Calculated properties

Task: estimate the GGA-PBE result for TiCoPt2Al2 (Amm2, No. 38).
Answer: formation energy -0.74 eV atom⁻¹

Q: What does SCAN give for delta-tungsten mononitride (P-6m2, No. 187) (-1% biaxial strain in the (11-20) plane)?
A: The average volume per atom is 9.9 Å^3/atom.
As measured, unstrained WN (P-6m2) has a volume of 10.23 Å³/atom (diffraction).

Q: What does PBE+D3(BJ) give for AlB7P8 (P-6m2) (at 1.5 GPa)?
A: The cell length a is 6.571 angstrom, the unit-cell edge length c is 6.583 angstrom, the crystallographic density Dx is 2.364 g/cc, the ⟨dNN⟩ is 1.876 angstrom, the minimum first-shell distance around B is 1.811 angstrom and the longest B–X distance (X = first-shell neighbor) is 1.898 angstrom.

Q: What does PBE+D3(BJ) give for AuSbPI (Pmc21, No. 26) (at 2 GPa)?
A: The longest Au–X distance (X = first-shell neighbor) is 2.845 angstrom and the volumetric strain is -2.947 %.

Task: estimate the GGA-PBE result for Ca2MgMoO6 (I4/m, No. 87) (remark: without LO-TO splitting).
Answer: highest phonon wavenumber at q = 0 (without LO–TO splitting) 795 cm⁻¹

Q: What does r²SCAN give for a two-dimensional (2D) nanosheet of SnMoTe4 (remark: doubtful)?
A: The WF is 4.55 eV.

Task: estimate the LDA result for PtCo5Pd2 (P3m1, No. 156).
Answer: crystallographic density Dx 12.25 g/cc, ⟨dNN⟩ 2.458 angstrom, cell length a 2.584 angstrom, unit-cell edge length c 16.48 angstrom and average Pt-site bond length (12 nearest neighbors) 2.649 angstrom

Q: What does PBE+U give for Gd5B8Si2 (P4/mbm)?
A: The highest spin magnetic moment among all atomic sites is 6.970 Bohr magnetons.

Q: What does PET-MAD-S 1.6+D3(BJ) (machine-learned potential) give for wurtzite zinc telluride?
A: The average volume per atom is 28.0 Å^3/atom.
In experiments on it, the volume is 27.59 Å³/atom (diffraction).

Q: What does GGA-PBEsol give for Li2LaIn (Fm-3m, No. 225) (on the lattice of Li2MgIn)?
A: The ⟨dNN⟩ is 2.870 angstrom and the average La-site bond length (8 nearest neighbors) is 2.870 angstrom.

Task: estimate the GGA-PBEsol result for hcp Zn (P63/mmc) (at 2 GPa).
Answer: volumetric strain -2.113 %

Q: What does LDA give for ordered Ga0.5In0.5Sb (P3m1, No. 156) (+2% biaxial strain in the (0001) plane) (remark: doubtful)?
A: The strain-induced change in total energy is 7.737 meV per atom.

Task: estimate the r²SCAN result for Na4Tl2Cr2O7 (P2/c, No. 13).
Answer: calculated k-mesh bandgap (can be wider than the actual bandgap, values under 0.1 eV given as 0) 1.13 eV

Task: estimate the GGA-PBEsol result for MgSnCSe (R3m).
Answer: K0 50 GPa

Task: estimate the GGA-PBEsol result for Bi2FeAlO6 (R3) (remark: not the ground state).
Answer: average volume per atom 11.7 Å^3/atom

Task: estimate the PET-OMAD-S (machine-learned potential) result for Ge3Si8C (Cm, No. 8) (-3% uniaxial strain along [100]).
Answer: average volume per atom 19.4 Å^3/atom

Task: estimate the PET-OMAD-S (machine-learned potential) result for ordered Si0.5Ge0.5 (P3m1, No. 156) (at 2 GPa) (remark: without LO-TO splitting).
Answer: highest phonon wavenumber at q = 0 (without LO–TO splitting) 488 cm⁻¹
As measured, Si0.5Ge0.5 (diamond-type random alloy, Fd-3m) has a highest zone-centre phonon of 490 cm⁻¹ (film, 300 K, Raman scattering).

Q: What does GGA-PBEsol give for Pb3ZrTi2O9 (Cmmm)?
A: The effective mass of electrons is 0.69 m₀.

Task: estimate the GFN1-xTB (tight binding) result for ordered In0.4Ga0.2Al0.4P (Cm, No. 8) (-1% biaxial strain in the (001) plane).
Answer: average volume per atom 23.1 Å^3/atom

Task: estimate the HSE06@PBE result for MgCdS2 (R3m).
Answer: calculated band-gap energy 2.89 eV

Task: estimate the SevenNet-0 (machine-learned potential) result for CaMn2As2 (P-3m1, No. 164) (-2% biaxial strain in the (0001) plane).
Answer: average volume per atom 18.8 Å^3/atom

Task: estimate the GGA-PBEsol result for ordered Sc0.25Ga0.25Al0.5N (Pm, No. 6) (+3% biaxial strain in the (010) plane) (remark: doubtful).
Answer: reciprocal of the direction-averaged inverse hole effective mass 1.298 m₀

Task: estimate the MACE-MPA-0 (machine-learned potential) result for Ru2Ni (P-3m1, No. 164).
Answer: lowest optical-branch frequency at the BZ center (negative for an imaginary mode) 101.6 cm⁻¹

Task: estimate the GGA-PBEsol result for FeSeS (Pmn21, No. 31).
Answer: cell length a 3.454 angstrom, b 4.565 angstrom, unit-cell edge length c 5.529 angstrom, crystallographic density Dx 6.357 g/cc, ⟨dNN⟩ 2.251 angstrom and minimum first-shell distance around S 2.219 angstrom

Task: estimate the r²SCAN result for ordered Ge0.125Si0.875 (P-43m, No. 215).
Answer: calculated Eg^dir 0.610 eV

Q: What does EAM (force field) give for PtAgCu2 (P4/mmm) (remark: doubtful: it relaxed to a cell whose proportions differ from the given one's by over 8%)?
A: The elastic stiffness c11 is 189.4 GPa, the elastic stiffness c12 is 22.07 GPa, the elastic stiffness c13 is 110.1 GPa, the elastic stiffness c33 is 195.9 GPa and the elastic stiffness c44 is 63.88 GPa.

Q: What does GGA-PBE give for Ta3W2Ru5 (P2/m, No. 10) (+1% biaxial strain in the (001) plane)?
A: The longest Ru–X distance (X = first-shell neighbor) is 3.122 angstrom and the lattice strain Δd/d0 of the (001) planes is -1.023 %.

Q: What does HSEsol give for ScInAl2N4 (P4/mmm)?
A: The calculated band-gap energy is 1.49 eV.

Task: estimate the GGA-PBEsol result for CuScO2 (copper scandium oxide) (P63/mmc, No. 194) (on the lattice of CuGaO2) (remark: without LO-TO splitting).
Answer: highest phonon wavenumber at q = 0 (without LO–TO splitting) 831 cm⁻¹

Task: estimate the HSE06 result for In3V3N8 (P-6, No. 174).
Answer: calculated Eg^dir 1.701 eV

Q: What does PBE+D3(BJ) give for ordered GaSe0.25S0.75 (P3m1, No. 156) (+2.4% biaxial strain in the (0001) plane)?
A: The effective mass of electrons is 0.15 m₀.

Q: What does PBE+rVV10L give for Mg5ZnO6 (P-6m2, No. 187)?
A: The effective mass of electrons is 0.35 m₀.